{"formula": "GeSiO4", "sg": "P-421m", "xc": "r2SCANh", "calculated widest gap in the density of states around EF [eV]": 4.627, "calculated energy gap between occupied and unoccupied states [eV]": 4.627}
{"formula": "ordered MoS1.5Se0.25Te0.25", "sg": "Pm", "case": "Bi atom occupying a S lattice site (Bi_S) (site 5 of 6), site fraction 1/12", "xc": "PBE+D3(BJ)", "remark": "doubtful: the moment doesn't fit the electron count, so bands are partly filled on this k-mesh", "calculated widest gap in the density of states around EF [eV]": 0.429, "calculated energy gap between occupied and unoccupied states [eV]": 0.000}
{"formula": "2H-WSe2", "sg": "P63/mmc", "case": "neutral Se-on-W antisite, 24-atom cell", "xc": "LDA", "calculated widest gap in the density of states around EF [eV]": 0.345, "calculated energy gap between occupied and unoccupied states [eV]": 0.000, "experiment": "undoped WSe2 (P63/mmc): band gap = 1.2 eV (indirect)"}
{"formula": "PbSnI4", "sg": "R-3m", "case": "Te atom occupying an I lattice site (Te_I) (next to 3 Pb), 6.25% Te-doped", "xc": "LDA", "calculated widest gap in the density of states around EF [eV]": 1.483, "calculated energy gap between occupied and unoccupied states [eV]": 0.000}
{"formula": "ordered In0.2Al0.8Sb", "sg": "Cm", "xc": "HSE06", "calculated widest gap in the density of states around EF [eV]": 1.534, "calculated energy gap between occupied and unoccupied states [eV]": 1.534}
{"formula": "SnS2", "sg": "I41/amd", "case": "Br substituting for S, 1 in 16", "xc": "vdW-DF-cx", "calculated widest gap in the density of states around EF [eV]": 1.017, "calculated energy gap between occupied and unoccupied states [eV]": 0.000, "experiment": "SnS2 (P-3m1): band gap = 2.2 eV (n-type)"}
{"formula": "GaAlPAs", "sg": "Pmm2", "xc": "PBE0@PBE", "calculated widest gap in the density of states around EF [eV]": 2.491, "calculated energy gap between occupied and unoccupied states [eV]": 2.491}
{"formula": "GaAl3N4", "sg": "P-42m", "case": "neutral Ga vacancy, under -3% of biaxial strain in the (001) plane, 32-atom cell", "xc": "HSE06@PBE", "calculated widest gap in the density of states around EF [eV]": 2.391, "calculated energy gap between occupied and unoccupied states [eV]": 1.135, "cell spin magnetic moment [Bohr magnetons]": 3, "maximum local spin moment [Bohr magnetons]": 0.223, "experiment": "GaAl3N4 (alloy, P63mc): band gap = 5.2 eV (film, doped, 295 K, photoluminescence)"}
{"formula": "Na3SbO3", "sg": "I-43m", "xc": "HSE06@PBE", "calculated widest gap in the density of states around EF [eV]": 4.069, "calculated energy gap between occupied and unoccupied states [eV]": 4.069}
{"formula": "ordered Ge1.5Si1.5N4", "sg": "R3", "xc": "HSE06", "calculated widest gap in the density of states around EF [eV]": 4.409, "calculated energy gap between occupied and unoccupied states [eV]": 4.409}
{"formula": "Hf2N2O", "sg": "C2/m", "case": "neutral Hf monovacancy (V_Hf) (next to 4 N and 2 O), simulation box of 30 atoms", "xc": "HSE06@PBE", "calculated widest gap in the density of states around EF [eV]": 1.714, "calculated energy gap between occupied and unoccupied states [eV]": 1.348}
{"formula": "ZrCl4", "sg": "P2/c", "case": "neutral Cl monovacancy (V_Cl) (2-fold site), simulation box of 30 atoms", "xc": "PBE", "calculated widest gap in the density of states around EF [eV]": 2.827, "calculated energy gap between occupied and unoccupied states [eV]": 0.352}